First-principles data

lithium orthoniobate (I4/mmm, tetragonal), at 1.5 GPa / r2SCAN+SOC / average volume per atom 8.8 Å3/atom [lab value: Li3NbO4 (C2/m) at ambient pressure: volume = 9.39 Å³/atom (20 K, diffraction)]
In$_{2}$BNAs$_{2}$ (P3m1, trigonal) / HSE06 / ΔH$_{f}$ 0.05 eV atom⁻¹
Cu$_{2}$TiCl$_{6}$ (R3, rhombohedral) / HSE06+D3(BJ) (remark: without LO-TO splitting) / ω$_{max}$(Γ) 341 cm-1
CaZnGeSe$_{4}$ (I$\bar{4}$, tetragonal) / mTASK / hole eff. mass (directional harmonic avg.) 1.180 mₑ
TaCoGe (P4/nmm, tetragonal) / MACE-MPA-0 (machine-learned potential) / softest optical mode frequency at q = 0 (negative if unstable) 83.61 cm-1
beta-CuCNS (P6$_{3}$mc, hexagonal), ε$_{biax}$ = +1% in the (10$\bar{1}$0) plane, all other strains zero / HSE06 / calculated smallest valence-to-conduction band gap at the same k-point 3.672 eV [lab value: CuCNS (rhombohedral beta-CuCNS, R3m): smallest direct gap = 3.84 eV (film, UV-vis absorption)]
HfRu$_{3}$B (Pm$\bar{3}$m, cubic) / SevenNet-l3i5 (machine-learned potential) (remark: without LO-TO splitting) / ω$_{max}$(Γ) 590 cm-1
AgCu$_{2}$Sn (I$\bar{4}$m2, tetragonal), lattice parameters set to AgCu$_{2}$Al values / PBEsol / phonon-induced electrical resistivity parallel to the basal plane at 300 K 3.919 micro-ohm cm / phonon-limited resistivity along the c axis at 300 K 4.038 micro-ohm cm / electron-phonon coupling constant λ 0.193 / electron mean free path at 300 K 24.80 nm
AgCuPS$_{4}$ (I$\bar{4}$, tetragonal), under biaxial strain of -4.5% in the (001) plane / r2SCAN+rVV10 / average volume per atom 20.8 Å3/atom
RbMgSbI$_{6}$ (P312, trigonal) / LDA / calculated energy band gap 2.47 eV
TaRh (P4/mmm, tetragonal) / PBEsol / bulk modulus B 262 GPa
Ag₂GeS₄Zn (I-42m) / HSE06 / ΔH$_{f}$ -0.47 eV atom⁻¹ [lab value: Ag2GeS4Zn (phase not stated): formation enthalpy = -449.2 kJ/mol (298 K)]
CsRb3S2 (P-4m2) / vdW-DF / hole eff. mass (directional harmonic avg.) 2.551 mₑ
SiSn (I2$_{1}$3, cubic) / PET-OMat-S (machine-learned potential) / average volume per atom 24.4 Å3/atom
Rb$_{5}$KO$_{2}$Te (P4/mmm, tetragonal) / HSE06 (remark: without LO-TO splitting) / ω$_{max}$(Γ) 303 cm-1
Mg2Zn3O5 (I-4m2), -1% biaxial strain in the (001) plane / PBEsol / strain energy E$_{s}$ 0.846 meV atom⁻¹ / average in-plane stress (σ$_{xx}$ + σ$_{yy}$)/2 (tensile > 0) -1.027 GPa